Simulation summary

Compound  Space group  Case  Functional  Remark  Result  experiment
In4GaAs5 (indium gallium arsenide)  Imm2, orthorhombic  uniaxial [100] strain of -1%  HSE12s  -  calculated smallest direct gap 0.558 eV  In0.8Ga0.2As (alloy, zinc blende, F-43m): band gap = 0.56 eV (film, 77 K, photoluminescence)
Tl2PdCl3Br  Amm2  +1.6% uniaxial strain along [001]  DFT (PBEsol)  -  volume 30.5 Å³/atom  -
SeO2  P4_2/mbc, tetragonal  -  SevenNet-0+D3(BJ) (machine-learned potential)  without LO-TO splitting  highest zone-center phonon frequency 869 cm-1  -
VCr3Se5S  P1, triclinic  -  DFT (PBEsol)  -  formation energy -0.58 eV/atom  -
intermetallic PdPtAgGa  I4/mmm, tetragonal  biaxially strained by +1% in the (001) plane  DFT (PBEsol)  without LO-TO splitting  highest zone-center phonon frequency 226 cm-1  -
BaGa2H6  R3m  -  rVV10  -  calculated band gap 2.48 eV  -
intermetallic CsRbZn2Bi2  P-3m1, trigonal  -  PET-OMat-S (machine-learned potential)  -  volume 39.8 Å³/atom  -
InGa3BP5  R3m  -  MACE-MPA-0 (machine-learned potential)  -  volume 20.1 Å³/atom  -
BeMg3S4 (beryllium magnesium sulfide)  Cm, monoclinic  -  SevenNet-l3i5 (machine-learned potential)  -  shear modulus (Hill average) 24.24 GPa; Young's modulus (Hill average) 64.42 GPa; highest zone-centre vibration of the computed cell 551.0 cm⁻¹; Poisson's ratio (Hill average) 0.329; longitudinal speed of sound in a polycrystal 6.730 km/s; transverse speed of sound in a polycrystal 3.400 km/s  -
B3N2As  C222, orthorhombic  -  GFN1-xTB (tight binding)  -  hole mass (harmonic mean over directions) 0.498 m_e; shear modulus (Hill average) 200.5 GPa; Young's modulus (Hill average) 478.4 GPa; Poisson's ratio (Hill average) 0.193; Vickers hardness (empirical estimate) 30.28 GPa  -
Li2Ga2SeSTe2  P1, triclinic  -  PET-OMAD-S+D3(BJ) (machine-learned potential)  -  transverse speed of sound in a polycrystal 1.831 km/s; elastic Debye temperature 212.2 K  -
intermetallic Ca2Rh2Mg  Immm, orthorhombic  -  DFT (PBEsol)  -  lowest optical phonon at the zone centre (negative if imaginary) 73.36 cm⁻¹  -